DFT-LDA run on Hf₂ZrC₂N [P3m1], -1.2% biaxial strain in the (0001) plane finished: density of states N(E) averaged over approximately EF ± 0.2 eV = 0.171 states/eV per atom
optB88-vdW run on GeSe [Pnma], on the lattice of GeS finished: harmonic mean of the directional hole effective masses = 0.265 m₀
SevenNet-0 (machine-learned potential) run on bridgmanite (MgSiO3) [Pnma] finished: energy relative to the Pbcn phase = 212.5 meV/atom
GGA-PBEsol run on lead zirconium tin oxide (Pb₂ZrSnO₆) [Amm2], +2% biaxial strain in the (001) plane finished: longest center-to-vertex distance in the Sn coordination polyhedron = 2.119 angstrom, strain perpendicular to the (001) plane = -1.457 %
HSE06@PBE run on SnBiSbTe4, sheet, +2% uniaxial strain in its plane, at right angles to a shortest lattice vector finished: ionization potential (IP) = 5.24 eV
PET-OMat-S (machine-learned potential) run on Rb2SnI6 [Fm-3m] finished: atomic volume = 46.9 Å3/atom; vs experiment: volume = 43.36 Å³/atom (diffraction)
HSE run on lead chromium tungsten telluride (Pb₂CrWTe₆), freestanding sheet (remark: doubtful: this k-mesh is coarse for a metal) finished: vacuum work function = 4.81 eV
GGA-PBE run on strontium calcium titanium oxide (SrCaTi₂O₆) [P4/mmm], at 2.5 GPa finished: calculated direct band gap = 2.153 eV
PET-OMat-S (machine-learned potential) run on indium aluminum nitride (InAlN₂) [Pna2₁] finished: energy relative to the P3m1 phase = -106.6 meV/atom
GGA-PBEsol run on zirconium ruthenium cobalt germanide (ZrRuCo₅Ge₆) [Cmm2] finished: formation energy = -0.40 eV atom⁻¹
r2SCAN+D3(BJ)-ATM run on tungsten oxide (WO₂) [P6₃/mmc] finished: calculated direct band gap = 1.757 eV
GGA-PBE run on Ag3Zn3Ge2 [Pmm2] finished: density of states N(E) averaged over approximately EF ± 0.2 eV = 0.348 states/eV per atom
GGA-PBE run on InGaSSe, freestanding sheet, +1.5% biaxial strain in its plane finished: ΔE vs. the undeformed cell = 2.869 meV/atom, mean in-plane 2D stress (positive = tensile) = 1.070 N/m
r²SCAN run on Pb₂Si₆CGe₇ [P3m1] finished: atomic volume = 22.0 Å3/atom
rigid-ion Morse (force field) run on SnGeSi₄O₁₂ [C2], -1.6% biaxial strain in the (001) plane finished: ΔE vs. the undeformed cell = 1.617 meV/atom, mean in-plane normal stress in the tension-positive convention = -1.154 GPa
GGA-PBEsol run on SrCaZr2O6 [Fm-3m] finished: calculated direct band gap = 3.279 eV